DFT results

## Cu2FeH6 (space group Fm-3m)
DFT-PBEsol results
density of states within about 0.2 eV of the Fermi energy: 0.501 states/eV per atom
spin polarization near the Fermi level: -59.49 %
highest spin magnetic moment among all atomic sites: 0.903 μ_B

## Zr2Ge2TeO (space group P4mm), at 2.5 GPa
DFT-PBE results
remark: doubtful: the average over energy may be far from the value at the Fermi level itself, and can even change the other way
density of states within about 0.2 eV of the Fermi energy: 0.166 states/eV per atom

## ordered ReS0.5Se0.5Te (space group P3m1, trigonal), cell parameters taken from W2SSeTe2
vdW-DF results
density of states within about 0.2 eV of the Fermi energy: 1.008 states/eV per atom

## CuAu3 (space group Pm-3m), on the lattice of LiAu3
LDA+SOC results
remark: doubtful
density of states within about 0.2 eV of the Fermi energy: 0.280 states/eV per atom
avg. Fermi velocity vF: 8.450 10⁵ m/s

## ThCr2Si2-type LaCo2P2 (space group I4/mmm)
DFT-PBE results
density of states within about 0.2 eV of the Fermi energy: 0.723 states/eV per atom
spin polarization near the Fermi level: 38.60 %
highest spin magnetic moment among all atomic sites: 0.389 μ_B
experiment: ordered moment 0.44 μB (for Co, by neutron diffraction, on a polycrystal)

## Hf2TiMoSi4 (space group Pmmm), at 12 GPa
DFT-r2SCAN results
density of states within about 0.2 eV of the Fermi energy: 0.517 states/eV per atom

## SiC (space group P3m1)
LDA (VWN) results
density of states within about 0.2 eV of the Fermi energy: 0.179 states/eV per atom

## FeMnO6Y2 (space group Fm-3m, cubic), cell parameters taken from La2MnFeO6
DFT-r2SCAN results
density of states within about 0.2 eV of the Fermi energy: 0.295 states/eV per atom
spin polarization near the Fermi level: -75.73 %
highest spin magnetic moment among all atomic sites: 3.642 μ_B

## SiSmZn (space group P4/nmm, tetragonal)
DFT-PBE results
density of states within about 0.2 eV of the Fermi energy: 2.511 states/eV per atom
spin polarization near the Fermi level: 96.21 %
highest spin magnetic moment among all atomic sites: 5.486 μ_B

## GaNi2Ru (space group Fm-3m, cubic)
MS2 results
density of states within about 0.2 eV of the Fermi energy: 0.931 states/eV per atom
avg. Fermi velocity vF: 2.666 10⁵ m/s
spin polarization near the Fermi level: -34.11 %
highest spin magnetic moment among all atomic sites: 1.128 μ_B

## GeSi7 (space group R3)
DFT-PBE results
density of states within about 0.2 eV of the Fermi energy: 0.098 states/eV per atom

## Ta3V (space group P2/m)
DFT-PBEsol results
density of states within about 0.2 eV of the Fermi energy: 1.456 states/eV per atom

## BiSbTe3 (space group C2/m, monoclinic)
DFT-PBE results
remark: doubtful
density of states within about 0.2 eV of the Fermi energy: 0.037 states/eV per atom

## NiAl2 (space group P-3m1), +1.5% biaxial strain in the (0001) plane, other dimensions held
DFT-r2SCAN results
density of states within about 0.2 eV of the Fermi energy: 0.401 states/eV per atom
total energy per atom referenced to zero strain: 5.423 meV/atom
average in-plane normal stress (+ tensile, − compressive): 4.221 GPa

## Sn2V (space group P6_422, hexagonal), uniaxial [0001] strain of +1.2%
DFT-PBE results
density of states within about 0.2 eV of the Fermi energy: 0.655 states/eV per atom
spin polarization near the Fermi level: 26.72 %
highest spin magnetic moment among all atomic sites: 0.701 μ_B

## CoFe2Rh (space group P4/mmm, tetragonal)
PW91 results
density of states within about 0.2 eV of the Fermi energy: 0.887 states/eV per atom
avg. Fermi velocity vF: 2.779 10⁵ m/s
spin polarization near the Fermi level: -65.56 %
highest spin magnetic moment among all atomic sites: 2.876 μ_B

## BaO3Ta (space group Pm-3m, cubic)
MS2 results
density of states within about 0.2 eV of the Fermi energy: 0.243 states/eV per atom

## Al2RuFeO6 (space group R3), +1.5% biaxial strain in the (0001) plane
DFT-PBEsol results
remark: doubtful
density of states within about 0.2 eV of the Fermi energy: 0.767 states/eV per atom
spin polarization near the Fermi level: -4.88 %
highest spin magnetic moment among all atomic sites: 3.501 μ_B
total energy per atom referenced to zero strain: 4.802 meV/atom
average in-plane normal stress (+ tensile, − compressive): 5.769 GPa

## rock-salt lanthanum antimonide, at a pressure of 1 GPa
LDA (VWN) results
remark: doubtful
density of states within about 0.2 eV of the Fermi energy: 0.143 states/eV per atom

## CGe3 (space group P3m1, trigonal)
DFT (LDA) results
density of states within about 0.2 eV of the Fermi energy: 0.121 states/eV per atom

## CNTaTi (space group P4/mmm, tetragonal)
WC results
density of states within about 0.2 eV of the Fermi energy: 0.371 states/eV per atom
avg. Fermi velocity vF: 7.501 10⁵ m/s

## Cu3AsP2Cl2 (space group Fmm2)
rSCAN results
density of states within about 0.2 eV of the Fermi energy: 0.411 states/eV per atom

## C2HfTa (space group R-3m, rhombohedral)
MS2 results
density of states within about 0.2 eV of the Fermi energy: 0.274 states/eV per atom
avg. Fermi velocity vF: 7.620 10⁵ m/s

## CrNi3 (space group R-3m)
vdW-DF results
density of states within about 0.2 eV of the Fermi energy: 1.561 states/eV per atom
avg. Fermi velocity vF: 2.363 10⁵ m/s
spin polarization near the Fermi level: -19.23 %
highest spin magnetic moment among all atomic sites: 0.330 μ_B

## Ir2Si (space group P6_3/mmc, hexagonal), cell parameters taken from Pt2Si
DFT-r2SCAN results
density of states within about 0.2 eV of the Fermi energy: 0.854 states/eV per atom

## SbAs7 (space group Pm)
PBE+D3(BJ) results
remark: doubtful
density of states within about 0.2 eV of the Fermi energy: 0.100 states/eV per atom

## CoRu3Si4 (space group Pm, monoclinic)
DFT-PBE results
density of states within about 0.2 eV of the Fermi energy: 0.624 states/eV per atom
spin polarization near the Fermi level: -2.76 %
highest spin magnetic moment among all atomic sites: 0.476 μ_B

## HfMoS4 (space group P-6m2, hexagonal)
rSCAN results
remark: doubtful
density of states within about 0.2 eV of the Fermi energy: 0.129 states/eV per atom

## Ti5Te4 (space group I4/m), at 4 GPa
r2SCAN+rVV10 results
density of states within about 0.2 eV of the Fermi energy: 0.665 states/eV per atom

## L21 GaMnNi2, biaxially strained by +1% in the (001) plane, cell otherwise fixed
DFT-PBE results
density of states within about 0.2 eV of the Fermi energy: 0.702 states/eV per atom
avg. Fermi velocity vF: 4.168 10⁵ m/s
spin polarization near the Fermi level: -33.53 %
highest spin magnetic moment among all atomic sites: 3.337 μ_B
total energy per atom referenced to zero strain: 2.189 meV/atom
average in-plane normal stress (+ tensile, − compressive): 3.020 GPa
experiment: GaMnNi2 (Fm-3m): ordered moment 2.27 μB (for Mn, 230 K, Mn on Mn site)

## CrWN2 (space group Pmm2), -1% uniaxial strain along [010]
DFT-PBE results
density of states within about 0.2 eV of the Fermi energy: 0.637 states/eV per atom
avg. Fermi velocity vF: 3.284 10⁵ m/s
total energy per atom referenced to zero strain: 1.775 meV/atom
tension-positive uniaxial stress: -6.213 GPa

## YZn2 (space group Fd-3m), on the lattice of HfZn2
DFT-r2SCAN results
density of states within about 0.2 eV of the Fermi energy: 0.466 states/eV per atom
Voigt–Reuss–Hill shear modulus: 69.37 GPa
polycrystalline Young's modulus (Hill): 178.8 GPa
C11: 223.8 GPa
C12: 99.30 GPa
C44: 74.57 GPa